Simulation summary

Compound  Space group  System  Theory  Result  measured
CoNi₂  No. 141  -  BEEF-vdW  average DOS within approximately ±0.4 eV of the Fermi level 1.245 states/eV per atom; spin polarization ratio near the Fermi energy -74.43 %; maximum local spin moment 1.727 μ_B  -
ZrPdIn₂  No. 123  -  HSE06 hybrid DFT  average DOS within approximately ±0.4 eV of the Fermi level 0.354 states/eV per atom  -
WMo₂SnS₈  No. 156  neutral O interstitial (Oᵢ), 36-atom cell  r2SCAN+rVV10  average DOS within approximately ±0.4 eV of the Fermi level 0.071 states/eV per atom  -
Ti₃Ta₂NbRu₆  No. 99  W on the Ta site (W(Ta)) (site 2 of 2), 1 in 4  HSE06 hybrid DFT  average DOS within approximately ±0.4 eV of the Fermi level 0.579 states/eV per atom  -
Sn₇C  No. 115  -  vdW-DF-C09  average DOS within approximately ±0.4 eV of the Fermi level 0.269 states/eV per atom  -
ScZr3Co8  R3m  Lu substituting for Sc, 1 in 4  r2SCAN meta-GGA  average DOS within approximately ±0.4 eV of the Fermi level 1.207 states/eV per atom  -
Fe3Si  Fm-3m  -  WC  average DOS within approximately ±0.4 eV of the Fermi level 0.929 states/eV per atom; spin polarization ratio near the Fermi energy 23.67 %; maximum local spin moment 2.441 μ_B  ordered moment 1.35 μB (DO3 ordered, for Fe, polarized neutron diffraction)
BaCu₂Ga₅  No. 71  -  DFT-LDA  average DOS within approximately ±0.4 eV of the Fermi level 0.320 states/eV per atom  -
NiAuZn₆  No. 123  neutral Au monovacancy (V(Au)), 32-atom cell  DFT (PBEsol)  average DOS within approximately ±0.4 eV of the Fermi level 0.296 states/eV per atom  -
Hf₃VC₄  No. 221  Ta on the Hf site (Ta(Hf)), 1 in 12  DFT (PBEsol)  average DOS within approximately ±0.4 eV of the Fermi level 0.347 states/eV per atom  -
Hf₅AlSn₂  No. 15  neutral Al monovacancy (V(Al)), 32-atom cell  HSE06 hybrid DFT  average DOS within approximately ±0.4 eV of the Fermi level 0.697 states/eV per atom  -
Zr₆MnSi₂  No. 157  neutral Si monovacancy (V(Si)), 27-atom cell  r2SCAN+rVV10  average DOS within approximately ±0.4 eV of the Fermi level 1.013 states/eV per atom  -